Within GFN1-xTB (tight binding), Al2PAs (R3m) (biaxial ε_∥ = +3%, (0001) plane) is found to have a volume of 22.4 Å³/atom.
Within vdW-DF-C09, Ba3Al2Si2 (Immm) is found to have a volume of 30.4 Å³/atom. Experiment gives it a volume of 29.86 Å³/atom (diffraction).